Calculated properties

PBE gives Mg3Au (space group P63/mmc) (+0.8% biaxial strain in the (0001) plane) an a of 4.744 Å, a c of 8.504 Å, a ρ of 5.407 g cm⁻³, a mean NN distance of 2.758 Å, a shortest Mg nearest-neighbour distance of 2.739 Å and a maximum distance from Mg to its first-shell neighbors of 3.111 Å. Experiment gives unstrained Mg3Au (DO_18, P63/mmc) a = 4.63, c = 8.44 Å.

PBE predicts that tetragonal LaGdV2O6 (space group #123) (at 4 gigapascals) (remark: not the ground state) has an a of 3.836 Å, a c of 7.669 Å, a ρ of 7.269 g cm⁻³, a mean NN distance of 2.070 Å, a shortest O nearest-neighbour distance of 1.892 Å and a maximum distance from O to its first-shell neighbors of 1.943 Å.

PBEsol predicts that orthorhombic MgPtTiO4 (space group #74) (under uniaxial strain of +1% in the [001] direction) has an a of 5.694 Å, a lattice constant b of 5.879 Å, a c of 9.947 Å, a ρ of 6.608 g cm⁻³, a mean NN distance of 1.989 Å and a shortest Mg nearest-neighbour distance of 2.001 Å.

r2SCAN predicts that orthorhombic ordered W0.5Mo0.5O3 (space group #35) (under uniaxial strain of -3% in the [001] direction) has an a of 10.86 Å, a lattice constant b of 10.89 Å, a c of 3.795 Å, a ρ of 5.561 g cm⁻³, a mean NN distance of 1.776 Å and a shortest Mo nearest-neighbour distance of 1.752 Å.

PBE predicts that tetragonal LaAgPbSb (space group #129) (biaxial ε∥ = +3%, (110) plane) has an a of 4.687 Å, a c of 10.43 Å, a ρ of 8.359 g cm⁻³, a mean NN distance of 3.120 Å, a shortest Ag nearest-neighbour distance of 2.950 Å and a maximum distance from Ag to its first-shell neighbors of 3.575 Å.

LDA gives orthorhombic NaTiSSe (space group #25) (biaxial ε∥ = +3%, (001) plane) an a of 3.992 Å, a lattice constant b of 4.038 Å, a c of 6.271 Å, a ρ of 2.988 g cm⁻³, a mean NN distance of 2.439 Å and a shortest Na nearest-neighbour distance of 2.687 Å.

PBEsol gives orthorhombic TiTaNbRu3 (space group #25) (at 2 gigapascals) an a of 3.042 Å, a lattice constant b of 6.083 Å, a c of 9.679 Å, a ρ of 11.59 g cm⁻³, a mean NN distance of 2.647 Å and a shortest Nb nearest-neighbour distance of 2.638 Å.

PBE+U gives monoclinic V2FeO3F3 (space group #4) an a of 4.730 Å, a lattice constant b of 4.738 Å, a c of 9.364 Å and a conventional unit-cell parameter β of 90.20 °.

PBEsol predicts that monoclinic Ga3Al2BN6 (space group #8) has an a of 11.23 Å, a lattice constant b of 3.055 Å, a c of 7.329 Å, a ρ of 4.906 g cm⁻³, a mean NN distance of 1.796 Å and a conventional unit-cell parameter β of 105.4 °.

PBEsol predicts that tetragonal niobium monophosphide (NbP) (space group #109) (at 2.5 gigapascals) has an a of 3.310 Å, a c of 11.21 Å, a ρ of 6.703 g cm⁻³, a mean NN distance of 2.507 Å, a shortest Nb nearest-neighbour distance of 2.507 Å and a maximum distance from Nb to its first-shell neighbors of 2.514 Å. In the lab, NbP (tetragonal, I41md) at ambient pressure shows a density of 6.5 g/cm³ (298 K). In the lab, NbP (β, I41md) at ambient pressure shows a = 3.34, c = 11.408 Å.

PBE gives hexagonal Ni2In (space group #194) (at 16 gigapascals) an a of 4.194 Å, a c of 5.074 Å, a ρ of 9.977 g cm⁻³, a mean NN distance of 2.460 Å, a shortest In nearest-neighbour distance of 2.421 Å and a maximum distance from In to its first-shell neighbors of 2.734 Å. Experiment gives Ni2In (β, Ni2In type, P63/mmc) at ambient pressure a = 4.179, c = 5.131 Å.

PBEsol predicts that PdNiSi2 (space group P4mm) has an a of 3.222 Å, a c of 4.893 Å, a ρ of 7.235 g cm⁻³ and a mean NN distance of 2.359 Å.

PBEsol predicts that rhombohedral ordered Ga0.5Al0.5P0.5Sb0.5 (space group #160) (biaxial ε∥ = +3%, (10-10) plane) has an a of 4.062 Å, a c of 20.74 Å, a ρ of 4.098 g cm⁻³, a mean NN distance of 2.463 Å, a shortest P nearest-neighbour distance of 2.407 Å and a maximum distance from P to its first-shell neighbors of 2.497 Å.

PBE gives orthorhombic Pb4Ti2Sb2O13 (space group #44) (biaxial ε∥ = -1.5%, (100) plane) an a of 7.504 Å, a lattice constant b of 7.365 Å, a c of 10.43 Å, a ρ of 7.925 g cm⁻³, a mean NN distance of 2.057 Å and a shortest Pb nearest-neighbour distance of 2.310 Å.

PBE predicts that cubic MnGa4 (space group #229) (under uniaxial strain of -1.5% in the [111] direction) has an a of 5.600 Å, a ρ of 6.314 g cm⁻³, a mean NN distance of 2.419 Å, a shortest Mn nearest-neighbour distance of 2.395 Å, a maximum distance from Mn to its first-shell neighbors of 2.435 Å and an average transverse strain of 0.325 %. In experiments on unstrained MnGa4 (cubic PtHg4 type, Im-3m), a = 5.596 Å (300 K, powder X-ray diffraction).

PBEsol predicts that rhombohedral Ti3W3Ru7 (space group #160) has an a of 5.015 Å, a c of 26.45 Å, a ρ of 12.13 g cm⁻³, a mean NN distance of 2.573 Å, a shortest W nearest-neighbour distance of 2.679 Å and a maximum distance from W to its first-shell neighbors of 3.171 Å.

PBE gives MnNiP (space group P-62m) an a of 5.859 Å, a c of 3.459 Å, a ρ of 7.007 g cm⁻³, a mean NN distance of 2.259 Å, a shortest Mn nearest-neighbour distance of 2.335 Å and a maximum distance from Mn to its first-shell neighbors of 2.683 Å.

r2SCAN predicts that monoclinic ordered PtPdGe0.5Si1.5 (space group #6) (under uniaxial strain of -1.5% in the [001] direction) has an a of 5.665 Å, a lattice constant b of 3.591 Å, a c of 11.97 Å, a ρ of 10.36 g cm⁻³, a mean NN distance of 2.440 Å and a shortest Pt nearest-neighbour distance of 2.407 Å.

PBE+U gives cubic gadolinium titanate (Gd2Ti2O7) (space group #227) an a of 10.27 Å. In experiments on Gd2Ti2O7 (Fd-3m), a = 10.182 Å (pyrochlore).

PBE+D3(BJ) gives monoclinic AsPSe3 (space group #12) an a of 13.22 Å, a lattice constant b of 3.656 Å, a c of 9.028 Å, a ρ of 5.234 g cm⁻³, a mean NN distance of 2.467 Å and a conventional unit-cell parameter β of 94.67 °.

PBEsol gives hexagonal Ag4CuAl5 (space group #187) (at 4.5 gigapascals) an a of 2.863 Å, a c of 21.30 Å, a ρ of 6.920 g cm⁻³, a mean NN distance of 2.675 Å, a shortest Cu nearest-neighbour distance of 2.528 Å and a maximum distance from Cu to its first-shell neighbors of 2.528 Å.

r2SCAN gives ThCr2Si2-type LaPd2As2 (biaxial ε∥ = +1.5%, (001) plane) an a of 4.394 Å, a c of 10.27 Å, a ρ of 8.404 g cm⁻³, a mean NN distance of 2.697 Å, a shortest As nearest-neighbour distance of 2.509 Å and a maximum distance from As to its first-shell neighbors of 2.559 Å.

PBE+U gives monoclinic K2B4MnO9 (space group #5) an a of 8.642 Å, a lattice constant b of 9.550 Å, a c of 6.489 Å and a conventional unit-cell parameter β of 126.3 °.

PBE gives orthorhombic TiMo2 (space group #69) (under uniaxial strain of +2% in the [010] direction) an a of 3.139 Å, a lattice constant b of 4.661 Å, a c of 13.16 Å, a ρ of 8.269 g cm⁻³, a mean NN distance of 2.675 Å and a shortest Ti nearest-neighbour distance of 2.720 Å.